Calculated properties

CdGe2HfO5 (space group P3m1) was studied in DFT (LDA) (remark: doubtful: it includes the strain energy of another functional's geometry), where its formation energy equals -1.83 eV atom⁻¹.

Within DFT-PBE, Pd2GeSi (space group No. 31) (remark: doubtful: it includes the strain energy of another functional's geometry) is found to have a formation energy of -0.47 eV atom⁻¹.

Within PET-OMat-S (machine-learned potential), h-BN (starting from the P63/mmc structure) (remark: doubtful: it includes the strain energy of another functional's geometry) is found to have a formation energy of -1.31 eV atom⁻¹. As measured, it has a formation enthalpy of -254.4 kJ/mol, or -1.318 eV/atom (hexagonal, 298 K).

BiSb2S3 (space group No. 156) was studied in PBE+D3(BJ), where its formation energy equals -0.32 eV atom⁻¹.

In3GaSb4 (space group No. 215) was studied in DFT-PBE, where its formation energy equals -0.14 eV atom⁻¹.

Within SevenNet-0 (machine-learned potential), PbCaCd2O4 (space group No. 123) is found to have a formation energy of -1.29 eV atom⁻¹.

ScBiO3 (space group R3c) was studied in SevenNet-0 (machine-learned potential), where its formation energy equals -2.42 eV atom⁻¹.

CrMoN2 (space group No. 25) was studied in DFT (LDA) (remark: doubtful: it includes the strain energy of another functional's geometry), where its formation energy equals -0.80 eV atom⁻¹.

PdAuIn8 (space group C222) was studied in DFT-PBE (remark: doubtful: it includes the strain energy of another functional's geometry), where its formation energy equals -0.14 eV atom⁻¹.

La3LuO6 (space group No. 156) was studied in MACE-MPA-0 (machine-learned potential), where its formation energy equals -3.59 eV atom⁻¹.

TaPtGe (space group No. 129) was studied in DFT-PBEsol, where its formation energy equals -0.34 eV atom⁻¹.

zinc-blende SiC was studied in DFT (LDA), where its formation energy equals -0.27 eV atom⁻¹. As measured, SiC (F-43m) has a formation enthalpy of -73.1 kJ/mol (give or take 0.033, at 298 K).

PbWS2Te2 (space group No. 156) was studied in rev-vdW-DF2, where its formation energy equals -0.26 eV atom⁻¹.

Within DFT-r2SCAN, B1 LaN (remark: doubtful: it includes the strain energy of another functional's geometry) is found to have a formation energy of -1.59 eV atom⁻¹. Experimentally, it has a formation enthalpy of -303 kJ/mol (298 K).

CaSO4 (space group No. 31) was studied in DFT-PBE, where its formation energy equals -2.16 eV atom⁻¹. Experimentally, CaSO4 (orthorhombic, Cmcm) has a formation enthalpy of -1434.1 kJ/mol (298 K).

Within DFT-PBE, Sr2RhO4 (space group No. 139) is found to have a formation energy of -2.10 eV atom⁻¹.